First-principles data

According to B3LYP, monoclinic Cu2InGaO4 (#10) (uniaxial strain ε = -2% along [100]) has a calculated minimum direct band gap of 2.652 eV.
At the DFT (r2SCAN) level, 2H-Si0.5Ge0.5 (+2.4% isotropic strain within the (0001) plane) shows a cell length a of 3.997 Å, a c lattice constant of 6.417 Å, a theoretical density of 3.768 g cm⁻³, a mean nearest-neighbor separation of 2.421 Å, a shortest Si–neighbor distance in the first coordination shell of 2.421 Å and a maximum first-shell bond length around silicon of 2.438 Å.
According to DFT (PBE), η2-AlCu (+1.6% isotropic strain within the (100) plane) has a mean atomic volume of 14.4 A^3/atom. In the lab, unstrained AlCu (C2/m) shows a volume of 14.03 Å³/atom (diffraction).
According to PET-OMAD-S (machine-learned potential), orthorhombic ordered W0.5Mo0.5O3 (#74) (+1% isotropic strain within the (100) plane) has an E(ε) − E(0) of 3.274 meV per atom and a mean in-plane stress σ∥ (positive = tensile) of 3.608 GPa.